* alpha-Zn2V2O7 (space group C2/c), +3% biaxial strain in the (001) plane, other dimensions held: DFT (PBEsol) static relative permittivity 11; vs experiment: unstrained Zn2V2O7 (C2/c): static permittivity 9.67 (polycrystal, microwave dielectric measurement)
* Ta2W3Nb2 (space group R-3m): hybrid DFT (HSE06) atomic volume 17 Å³/atom
* AuInSn (space group P63mc): DFT (PBEsol) atomic volume 24 Å³/atom
* Ca1 O2 Sr1 (space group R-3m, no. 166): LAK m_e* 0.55 m₀
* Co6 Mo1 Ta1 (space group P4/mmm, no. 123): DFT-LDA E_f -0.2 eV/atom
* RuSi (space group P21/c): DFT (PBEsol) resistivity ρ at 300 K 43 uOhm cm
* Co1 O6 Sr3 (space group C2/m, no. 12): DFT (r2SCAN) E_f -2.1 eV/atom
* Mg1 Se2 Sn2 Te1 (space group P3m1, no. 156): BEEF-vdW E_f -0.6 eV/atom
* Al5 As3 P2 (space group R3m, no. 160): r²SCAN+D3(BJ) calculated min. direct gap 2.723 eV
* Au1 Ca1 Pb1 Zn2 (space group I4mm, no. 107): DFT (PBEsol) minimum optical phonon frequency ω_min at the Γ point (imaginary modes negative) 44.02 cm⁻¹
* Be2Zn3CdS4Te2 (space group P1): DFT-LDA calculated energy band gap 1.3 eV
* In2 O1 Sc4 (space group I4/mmm, no. 139): DFT-LDA (remark: doubtful: it includes the strain energy of another functional's geometry) E_f -1.3 eV/atom
* alpha-Co (space group P6_3/mmc, no. 194): HSEsol near-Fermi-level density of states (DOS, window half-width ≈ 0.2 eV) 0.565 states/eV per atom, spin polarization ratio near the Fermi energy -66.48 %, maximum local spin moment 1.983 Bohr magnetons; vs experiment: ordered moment 1.71 μB (powder, for Co)
* Cu2 Fe1 S4 Si1 (space group I-42m, no. 121): rMS-RPBEl (remark: not the ground state; doubtful: it includes the strain energy of another functional's geometry) E_f -0.4 eV/atom
* As1 Bi2 Ga5 P2 (space group C2, no. 5): optPBE-vdW E_f -0.2 eV/atom
* Cs1 Li1 O1 (space group P4/nmm, no. 129): DFT (PBEsol) K_0 16 GPa
* Ca1 O8 Se1 Zr2 (space group Cmmm, no. 65), lattice parameters set to CaZr2TeO8 values: hybrid DFT (HSE06) minimum optical phonon frequency ω_min at the Γ point (imaginary modes negative) 79.66 cm⁻¹
* S3 Si1 Tl1 (space group P-31m, no. 162): DFT-LDA elastic stiffness c33 39.23 GPa, elastic stiffness c44 7.25 GPa, polycrystalline Poisson's ratio ν (Hill average) 0.299
* Ca1 Ir1 La1 Ni1 (space group Amm2, no. 38): PET-OMat-S (machine-learned potential) minimum optical phonon frequency ω_min at the Γ point (imaginary modes negative) 80.12 cm⁻¹
* Nb4WMo (space group P-3m1): DFT (PBEsol) near-Fermi-level density of states (DOS, window half-width ≈ 0.2 eV) 0.925 states/eV per atom, Drude plasma energy ħω_p averaged over directions 7.872 eV, basal-plane Drude plasma energy ħω_p 7.903 eV, Drude plasma energy ħω_p along the c axis 7.809 eV, directionally averaged resistivity–mean free path product 5.761 10⁻¹⁶ Ω m², in-plane ρλ product 5.694 10⁻¹⁶ Ω m²
* Hf1 Pt1 Zn2 (space group F-43m, no. 216): DFT-LDA E_f -0.6 eV/atom
* Na3 Nb1 Se4 (space group I-43m, no. 217): DFT (PBEsol) minimum optical phonon frequency ω_min at the Γ point (imaginary modes negative) 67.80 cm⁻¹, birefringence Δn (n_e − n_o) 0.000
* CsSnTeS2 (space group P1): hybrid DFT (HSE06) E_f -0.7 eV/atom
* Au1 Cu2 S4 Sb1 (space group I-42m, no. 121): MGGAC near-Fermi-level density of states (DOS, window half-width ≈ 0.2 eV) 0.036 states/eV per atom
* Pb1 Sb3 Y4 Zr4 (space group I4mm, no. 107): hybrid DFT (HSE06) atomic volume 26 Å³/atom
* As1 Au1 Ca1 Sr1 (space group F-43m, no. 216): DFT-LDA (remark: without LO-TO splitting) highest-frequency Γ mode without LO–TO splitting 166 cm⁻¹
* La2Ni2Al (space group Immm): DFT (PBEsol) (remark: without LO-TO splitting) highest-frequency Γ mode without LO–TO splitting 276 cm⁻¹
* 4H-SiC (space group P63mc), started as P63mc: DFT (PBEsol) G_VRH 186.0 GPa, Hill-averaged Young's modulus 436.1 GPa, elastic stiffness c11 496.8 GPa, elastic stiffness c12 113.5 GPa, elastic stiffness c13 57.29 GPa; vs experiment: Young's modulus 435 GPa (4-layer polytype, ceramic, mixed 4H/6H, powder with 0.6 wt% O, 3.21 g/cm3), C11 502 GPa (hexagonal (4H, 6H), single crystal, one value given for both 4H and 6H), C12 95 GPa (hexagonal (4H, 6H), single crystal, one value given for both 4H and 6H), C13 52 GPa (4H, 300 K); SiC (phase not stated): shear modulus 168 GPa (298 K)
* As1 Ba4 Cl1 Se2 (space group P2/m, no. 10): DFT (r2SCAN) (remark: without LO-TO splitting) highest-frequency Γ mode without LO–TO splitting 147 cm⁻¹
* Ge1 Mg2 O4 (space group Imma, no. 74), at 8 GPa: hybrid DFT (HSE06) calculated energy band gap 5.1 eV; vs experiment: Ge1 Mg2 O4 (spinel, Fd-3m): optical gap 5.1 eV (film, spectroscopic ellipsometry)
* Ge1 O8 Sb2 Sr1 (space group C2/m, no. 12): r²SCAN+D3(BJ)-ATM calculated min. direct gap 2.531 eV
* Fe1 Ti4 (space group I4/m, no. 87), at 3 GPa: hybrid DFT (HSE06) calculated energy band gap 0.0 eV